[PBEsol] SnNi2S3 (space group P-3m1): bulk elastic modulus = 70 GPa
[rVV10] VTe2H (space group R3m): bulk elastic modulus = 43 GPa
[PET-OMat-S (machine-learned potential)] TaMoO4 (space group I41md) (remark: doubtful: it relaxed to a cell whose proportions differ from the given one's by over 8%): bulk elastic modulus = 203 GPa
[PET-MAD-S 1.6 (machine-learned potential)] ordered Ta0.2Nb0.8 (space group I4/m): bulk elastic modulus = 111 GPa
[r2SCAN] Pd3PtSn8 (space group Pm-3m): bulk elastic modulus = 92 GPa
[PBEsol] AuCu3In (space group Imma): bulk elastic modulus = 139 GPa
[PET-OMat-S (machine-learned potential)] TaMoW2B2 (space group Cmmm): bulk elastic modulus = 282 GPa
[r²SCAN+D3(BJ)] antimony selenobromide (space group P3m1): bulk elastic modulus = 24 GPa
[MACE-MPA-0 (machine-learned potential)] Ti4Fe2Ir4Pd2Zn3Ga (space group Fmm2): bulk elastic modulus = 183 GPa
[HISS] alpha-PbO2-type germanium dioxide: bulk elastic modulus = 297 GPa; vs experiment: bulk modulus = 256 GPa (powder, diamond-anvil X-ray diffraction)
[r2SCAN] CrFe2Ni5 (space group I4/mmm) (remark: doubtful: it relaxed to a cell whose proportions differ from the given one's by over 8%): bulk elastic modulus = 177 GPa
[r2SCAN] SrLa3Pd4As4 (space group C2/m): bulk elastic modulus = 91 GPa
[HSE06] YPdSn (space group P-62m): bulk elastic modulus = 101 GPa
[HSE06] Zr4Te3Se (space group Pm): bulk elastic modulus = 99 GPa
[PET-OMAD-S (machine-learned potential)] ordered Ba1.75Sr0.25GeAs2 (space group P1): bulk elastic modulus = 36 GPa
[MACE-MPA-0 (machine-learned potential)] Y5TaNbO12 (space group C2): bulk elastic modulus = 145 GPa
[PET-OMat-S (machine-learned potential)] Ta2W3Mo2 (space group R-3m): bulk elastic modulus = 253 GPa
[PET-OMat-S (machine-learned potential)] VCu2 (space group I4/mmm): bulk elastic modulus = 155 GPa
[PET-MAD-S 1.6 (machine-learned potential)] La3Al3Si (space group Imm2): bulk elastic modulus = 54 GPa
[PBEsol] TaNb2W2Mo (space group Cmmm): bulk elastic modulus = 248 GPa
[PET-OMat-S (machine-learned potential)] Be4FeSi (space group F-43m): bulk elastic modulus = 167 GPa
[PET-OMat-S (machine-learned potential)] BeZnCd8S4Te6 (space group Pm): bulk elastic modulus = 42 GPa
[MACE-MPA-0 (machine-learned potential)] TaTiWMo5 (space group P42/mmc): bulk elastic modulus = 277 GPa
[PBEsol] TaNbO5 (space group Cm): bulk elastic modulus = 64 GPa
[PBEsol] antiperovskite Sr3NBi: bulk elastic modulus = 48 GPa
[PBEsol] Nb2WMo (space group F-43m): bulk elastic modulus = 243 GPa
[PET-OMAD-S (machine-learned potential)] Li3Ag4Au4 (space group Cm): bulk elastic modulus = 94 GPa
[rVV10] As5P3 (space group P1): bulk elastic modulus = 32 GPa
[PET-OMat-S (machine-learned potential)] RuZn6 (space group Fm-3m): bulk elastic modulus = 105 GPa
[r2SCAN] Cu2ZnBr4 (space group P-42m): bulk elastic modulus = 28 GPa
[SevenNet-0+D3(BJ) (machine-learned potential)] K2Cd2F2Br3Cl (space group Pm): bulk elastic modulus = 17 GPa
[SevenNet-0 (machine-learned potential)] ZrNbW4Cr2N4 (space group I4mm): bulk elastic modulus = 317 GPa